Simulation summary

CrNbCN (P3m1), +3% biaxial strain in the (11-20) plane, other dimensions held; WC; DOS within ~0.2 eV of EF 0.211 states/eV per atom
InAl2 (I4/mmm), at 8 GPa; PBEsol; DOS within ~0.2 eV of EF 0.408 states/eV per atom
1T-tantalum diselenide, +2% biaxial strain in the (0001) plane; optB88-vdW; DOS within ~0.2 eV of EF 0.665 states/eV per atom; mean magnitude of the group velocity on the Fermi surface 4.172 10⁵ m/s; strain energy 8.727 meV per atom; average in-plane normal stress (+ tensile, − compressive) 2.788 GPa
Nb3TaCN3 (R3m); LDA (VWN); DOS within ~0.2 eV of EF 0.419 states/eV per atom
S (Pm-3m); TPSS; DOS within ~0.2 eV of EF 0.469 states/eV per atom; mean magnitude of the group velocity on the Fermi surface 14.79 10⁵ m/s
C15 Al2Ca, +3% biaxial strain in the (001) plane; LDA; DOS within ~0.2 eV of EF 0.474 states/eV per atom; strain energy 15.51 meV per atom; average in-plane normal stress (+ tensile, − compressive) 3.812 GPa
Cu2TiSc (P4/mmm), -3.6% biaxial strain in the (001) plane; PBEsol; DOS within ~0.2 eV of EF 1.129 states/eV per atom; mean magnitude of the group velocity on the Fermi surface 2.480 10⁵ m/s; spin polarisation near the Fermi level 13.03 %; highest spin magnetic moment among all atomic sites 0.383 Bohr magnetons; strain energy 18.73 meV per atom; average in-plane normal stress (+ tensile, − compressive) -4.642 GPa
Hg2SbBr (R3m), on the lattice of Hg2AsBr; LDA; DOS within ~0.2 eV of EF 0.169 states/eV per atom; mean magnitude of the group velocity on the Fermi surface 5.537 10⁵ m/s
rhenium (P63/mmc), +1% uniaxial strain along [0001]; r²SCAN; DOS within ~0.2 eV of EF 0.667 states/eV per atom; mean magnitude of the group velocity on the Fermi surface 5.715 10⁵ m/s; strain energy 2.771 meV per atom; stress along the uniaxial loading direction (positive for tension) 5.928 GPa
WMo3N4 (P-6m2); PBEsol; DOS within ~0.2 eV of EF 0.360 states/eV per atom
WTaO4 (P-6m2); rev-vdW-DF2; DOS within ~0.2 eV of EF 0.491 states/eV per atom
NbTi2N3 (P-3m1); LDA (VWN); DOS within ~0.2 eV of EF 0.450 states/eV per atom
FeMnTi2 (P4/mmm), +2.25% biaxial strain in the (001) plane; LDA (VWN); DOS within ~0.2 eV of EF 0.786 states/eV per atom; mean magnitude of the group velocity on the Fermi surface 3.251 10⁵ m/s; spin polarisation near the Fermi level -24.71 %; highest spin magnetic moment among all atomic sites 0.501 Bohr magnetons
CuAl2 (I4/mmm), +2.4% biaxial strain in the (001) plane, other dimensions held; AM05; DOS within ~0.2 eV of EF 0.368 states/eV per atom; mean magnitude of the group velocity on the Fermi surface 11.20 10⁵ m/s
Ta2NbTi2C5 (R3m), -1.5% uniaxial strain along [0001]; r²SCAN; DOS within ~0.2 eV of EF 0.308 states/eV per atom; strain energy 3.817 meV per atom; stress along the uniaxial loading direction (positive for tension) -7.354 GPa
CuSnO2 (P4mm); PBEsol+D3; DOS within ~0.2 eV of EF 0.437 states/eV per atom; mean magnitude of the group velocity on the Fermi surface 3.252 10⁵ m/s
PbGaHf6 (Pm-3); r2SCAN+rVV10; DOS within ~0.2 eV of EF 0.973 states/eV per atom
indium monosulfide (P63/mmc), started as NiAs type; LDA (VWN); DOS within ~0.2 eV of EF 0.336 states/eV per atom; mean magnitude of the group velocity on the Fermi surface 7.318 10⁵ m/s
PtBi2 (P31m); r²SCAN; DOS within ~0.2 eV of EF 0.384 states/eV per atom
ZnGeS3 (R3m); LDA; DOS within ~0.2 eV of EF 0.265 states/eV per atom
B2 iron monoaluminide, +2% uniaxial strain along [001], other dimensions held; PBEsol; DOS within ~0.2 eV of EF 1.101 states/eV per atom; mean magnitude of the group velocity on the Fermi surface 3.095 10⁵ m/s; spin polarisation near the Fermi level -74.05 %; highest spin magnetic moment among all atomic sites 0.742 Bohr magnetons; strain energy 3.912 meV per atom; stress along the uniaxial loading direction (positive for tension) 5.309 GPa [measured: unstrained FeAl (Pm-3m): ordered moment = 0 μB (for Fe)]
Ti3MoCN3 (Amm2), -3% biaxial strain in the (001) plane, other dimensions held; r²SCAN; DOS within ~0.2 eV of EF 0.295 states/eV per atom
GaCuSSe (P3m1), -0.5% biaxial strain in the (11-20) plane; PBE; DOS within ~0.2 eV of EF 0.258 states/eV per atom; mean magnitude of the group velocity on the Fermi surface 2.395 10⁵ m/s; strain energy 0.349 meV per atom; average in-plane normal stress (+ tensile, − compressive) -0.480 GPa
Ti3VSi2Ge2 (Pm), -2.4% biaxial strain in the (010) plane; r²SCAN; DOS within ~0.2 eV of EF 0.478 states/eV per atom; strain energy 15.05 meV per atom; average in-plane normal stress (+ tensile, − compressive) -6.920 GPa